First-principles data

InI, sheet, +1% uniaxial strain in its plane, at right angles to a shortest lattice vector | LDA | IP 4.8 eV
2H-WSSe, shear strain of +5.4% between the [0001] and [11$\bar{2}$0] directions | GW (G0W0@PBEsol) | theoretical E$_{gap}$ 1.1 eV; vs expt.: WSSe (P3m1): optical gap = 1.84 eV (film, 1 layer, photoluminescence band centre)